Simulation summary

Nd3Th8 [R-3m] by r2SCAN (remark: 4f levels left out) => calculated band gap 0.00 eV
Bi2Ga4O9 [Pbam] by r2SCAN+rVV10 => compression modulus 108 GPa [observed: bulk modulus = 102 GPa (synchrotron powder XRD in diamond anvil cell)]
Cd4MnS5 [R3m] by r2SCAN => maximum local magnetic moment 4.22 μ_B, μ0M 0.00 T, energy gain of the FM state over the most stable alternative spin configuration -67 meV per magnetic atom
AlLiNi3O5 [C2/m] by r2SCAN+U => atomic volume 8.7 A^3/atom
H5K3Pt [P4/mbm] by r2SCAN => modulus of rigidity 11 GPa, E-modulus 27 GPa
α-Ta2C [P-3m1] by r2SCAN => atomic volume 13.8 A^3/atom [observed: volume = 13.77 Å³/atom (293 K, diffraction)]
(213)-oriented chalcopyrite BeGeP2 surface by r2SCAN (remark: may be polar) => γ_surf 1.29 J/m2
(210)-oriented cubic antiperovskite BiNSr3 surface by r2SCAN => γ_surf 0.83 J/m2
CrMn2B4 [Immm] by r2SCAN => formation energy -0.42 eV/atom
IrNiO4 [Cmmm] by r2SCAN => density 8.59 g/cm^3, energy above the lowest-energy combination of other phases 3 meV/atom, cohesive energy 4.82 eV/atom, density of states at the Fermi level 0.26 per eV per atom
Ba2P7Cl [P21/m] by HSE06 => calculated band gap 2.19 eV
MgO5Sn2 [C2/c] by r2SCAN, harmonic => lowest Γ-point optical phonon frequency (r2SCAN, negative if imaginary) 121 cm⁻¹, ω_max(Γ) (r2SCAN, no LO-TO splitting) 725 cm⁻¹, softest cell-doubling zone-boundary phonon in r2SCAN (imaginary frequencies given as negative) 67 cm⁻¹, r2SCAN imaginary soft-mode frequency (most negative value, 0 if none) 0 cm⁻¹, highest lattice vibrational frequency from the r2SCAN meta-GGA 783 cm⁻¹, ⟨ωph⟩ (r2SCAN) 379 cm⁻¹
cadmium tetraphosphide [P21/c] by HSE06 => calculated smallest direct band-gap energy Eg,dir 1.21 eV, calculated band gap with SOC 1.02 eV [observed: band gap = 0.91 eV, band gap = 1.15 eV (monoclinic, polycrystal, thermal gap from electrical measurements, resistivity and Hall constant)]
Bi2Sc3Te [C2/m] by r2SCAN+rVV10 => Fermi-level density of states normalized to its average on the emptier side 2.16, mean DOS on the emptier side of the Fermi level 0.18 per eV per atom
MnP-type platinum silicide, compare: elements by PBEsol => V0 (PBEsol) 14.89 A^3/atom, PBEsol formation enthalpy ΔHf at 0 K -0.734 eV/atom [observed: volume = 14.79 Å³/atom (diffraction), formation enthalpy = -120 kJ/mol (298.15 K)]
RuZn4Zr [Cmcm] by r2SCAN => atomic volume 15.6 A^3/atom
AlCu2Mn Heusler alloy by r2SCAN => modulus of rigidity 54 GPa, E-modulus 143 GPa [observed: shear modulus = 50.9 GPa (300 K, Hill average of the elastic constants measured by Michelutti et al.), Young's modulus = 132.2 GPa (300 K, Hill average of the elastic constants measured by Michelutti et al.)]
MoPd8 [I4/mmm] by r2SCAN => atomic volume 14.9 A^3/atom
KScO2 [R-3m] by r2SCAN => formation energy -3.02 eV/atom
LiFeAlH6 [R3] by r2SCAN => compression modulus 56 GPa
(130)-oriented Mg2Ni7 surface [C2/m] by r2SCAN => γ_surf 1.85 J/m2
Al2Ge4Ru3 [Cmcm] by r2SCAN => compression modulus 178 GPa
Al2BiP [I-42d] by HSE06 => calculated band gap 1.45 eV
C5H8S2 [P21/c] by r2SCAN+D4 => formation energy 0.01 eV/atom
HgBeS2 [I-42d] by the RPA on formation and cohesion (on r2SCAN's orbitals) => E_coh (RPA) 3.00 eV/atom, ACFDT-RPA formation energy -0.739 eV/atom
HT-GeTbTi by r2SCAN => compression modulus 91 GPa
C15b Ni5Zr by r2SCAN => modulus of rigidity 98 GPa, E-modulus 251 GPa [observed: Ni5Zr (F-43m): Young's modulus = 250.2 GPa (polycrystal, film, nanoindentation)]
Hf2N4Zr [Pnma] by r2SCAN+rVV10 => formation energy -1.88 eV/atom
MnGa4 [Pnnm] by PBEsol+DMFT at 600 K with a fixed double counting => magnetic-ion character at the poorer band edge in DMFT, set to 0 if gapless or if a wide band determines the gap 0.00 %
(21-30)-oriented wurtzite magnesium telluride surface by r2SCAN => γ_surf 0.36 J/m2
(113)-oriented InPt5Si surface [P4/mmm] by PBEsol => γ_surf 1.85 J/m2
Al4C5Ta2 [R-3m] by r2SCAN => density 7.13 g/cm^3, energy above the lowest-energy combination of other phases 44 meV/atom, cohesive energy 6.56 eV/atom, density of states at the Fermi level 0.13 per eV per atom